Computed values

intermetallic ZrVPt4Ga2 [No. 164], m/n superlattice, m = 2, n = 2 | hybrid DFT (HSE06) | density of states within about 0.4 eV of the Fermi energy 0.305 states/eV per atom
B2 NiGa | hybrid DFT (HSE06) | calculated band gap 0.00 eV
In3GaTeSeS2 [No. 6], m/n superlattice, m = 1, n = 1 | PBEsol+D3 (remark: doubtful: it includes the strain energy of another functional's geometry) | E_f -0.49 eV per atom
potassium rubidium copper carbide KRbCu2C4 [No. 123], m/n superlattice, m = 1, n = 1 | PET-MAD-S 1.6+D3(BJ) (machine-learned potential) | bulk modulus 34 GPa
intermetallic Co3Pt [No. 59] | EAM (force field) | V/N 11.7 Å3/atom
yttrium lutetium germanide YLuGe2 [No. 57], m/n superlattice, m = 2, n = 2 | hybrid DFT (HSE06) | V/N 22.0 Å3/atom
inverse Heusler Fe2NiGa | DFT (LDA) | net spin moment 1.12 Bohr magnetons per atom [measured: saturation moment per atom = 1.222 μB (inverse Heusler, Hg2CuTi type, SQUID magnetometry)]
NbNi [Pmma] | DFT (r2SCAN) | mass per unit volume 8.968 g/cm³ | mean NN distance 2.619 angstrom | lattice parameter along the a axis 4.372 angstrom | b 2.692 angstrom | lattice constant c 4.769 angstrom | mean separation ⟨d⟩ between nickel and its 12 closest neighbors 2.696 angstrom
Ir4Rh [I4/m] | MS-B86bl (remark: doubtful: it includes the strain energy of another functional's geometry) | E_f 0.00 eV per atom
intermetallic CoFe3PdNi [No. 6] | HSE12 | net spin moment 2.07 Bohr magnetons per atom
intermetallic Fe2Co2PtNi [No. 191], m/n superlattice, m = 2, n = 2 | PBEsol+DMFT | largest persistent d-electron local moment in the paramagnet 1.821 μB | largest instantaneous d-shell moment m_inst 2.385 μB
intermetallic SrAlBi2 [No. 123] | DFT (PBEsol) | bulk modulus 45 GPa
rock-salt lead monoselenide [No. 225] | PET-MAD-S 1.6 (machine-learned potential) | Voigt–Reuss–Hill shear modulus 22.01 GPa | E_Hill 57.20 GPa | C11 111.7 GPa | C12 15.48 GPa | C44 12.24 GPa | Poisson's ratio (Hill) 0.299 [measured: shear modulus = 26.2 GPa (isotropic average of measured elastic constants), Young's modulus = 65.2 GPa (300 K, ultrasonic pulse-echo), C11 = 117.8 GPa (cubic, single crystal, 298 K), C12 = 19.7 GPa (rock salt, 77.4 K), C44 = 15.91 GPa (298 K), Poisson's ratio = 0.29 (rock salt, ultrasonic sound velocity)]
intermetallic TiNbAl2 [No. 123], m/n superlattice, m = 1, n = 1 | BLYP | density of states within about 0.4 eV of the Fermi energy 0.740 states/eV per atom | Voigt–Reuss–Hill shear modulus 56.10 GPa | E_Hill 145.1 GPa | C11 222.5 GPa | C12 52.79 GPa | C13 82.65 GPa
intermetallic CrRu2Ga2 [No. 139] | DFT (PBEsol) | net spin moment 0.40 Bohr magnetons per atom
intermetallic Pd5Ru [No. 65] | DFT (PBEsol) | V/N 14.3 Å3/atom
CoSi [Pnma] | HSE12 | density of states within about 0.4 eV of the Fermi energy 0.167 states/eV per atom
barium silver zinc germanide BaAg2ZnGe [No. 44] | DFT (PBEsol) | V/N 22.4 Å3/atom
Zn2Cd2SSeTe2 [No. 5], m/n superlattice, m = 1, n = 1 | PET-MAD-S 1.6+D3(BJ) (machine-learned potential) | bulk modulus 52 GPa
hafnium cobalt antimonide Hf2CoSb [No. 11] | DFT (r2SCAN) | mass per unit volume 11.60 g/cm³ | mean NN distance 2.593 angstrom | lattice parameter along the a axis 5.609 angstrom | b 3.735 angstrom | lattice constant c 7.683 angstrom | β angle of the conventional unit cell 107.0 degrees
Am2O2BrCl [P4mm], 1 + 1 superlattice | hybrid DFT (HSE06) | largest single-site spin moment (m_max) 5.974 μB
intermetallic BaSrEuBi2 [No. 10], m/n superlattice, m = 1, n = 1 | HSE03 | largest single-site spin moment (m_max) 6.741 μB
intermetallic Pd4CoNi [No. 129] | OFR2 | density of states within about 0.4 eV of the Fermi energy 1.098 states/eV per atom | spin polarisation of the electronic states near the Fermi level -58.78 % | largest single-site spin moment (m_max) 2.058 μB
intermetallic LiIrNiGa [No. 216] | hybrid DFT (HSE06) | calculated band gap 0.00 eV
Mo3Rh [Pm-3n] | DFT (PBEsol) | density of states within about 0.4 eV of the Fermi energy 1.157 states/eV per atom | Voigt–Reuss–Hill shear modulus 107.1 GPa | E_Hill 285.5 GPa | C11 516.5 GPa | C12 169.9 GPa | C44 76.75 GPa
Ti4InPb [C2/m], 2 + 2 superlattice | DFT (LDA) | density of states within about 0.4 eV of the Fermi energy 1.129 states/eV per atom
Ti2W2Co2CuAg [Pm], 2 + 2 superlattice | BEEF-vdW (remark: doubtful: it includes the strain energy of another functional's geometry) | E_f 0.15 eV per atom
intermetallic Ti6AgAu [No. 210], m/n superlattice, m = 2, n = 2 | hybrid DFT (HSE06) | calculated band gap 0.00 eV
KGdSeS [No. 10] | MGGAC | largest single-site spin moment (m_max) 6.812 μB
cesium potassium ruthenium iodide CsKRuI6 [No. 166], m/n superlattice, m = 2, n = 2 | DFT (PBEsol) | E_f -0.88 eV per atom
IrSeF [No. 156] | RPA@r²SCAN | E_f -0.70 eV per atom
CaMgSn2O6 [Amm2], 1 + 1 superlattice | SevenNet-0+D3(BJ) (machine-learned potential) | V/N 11.7 Å3/atom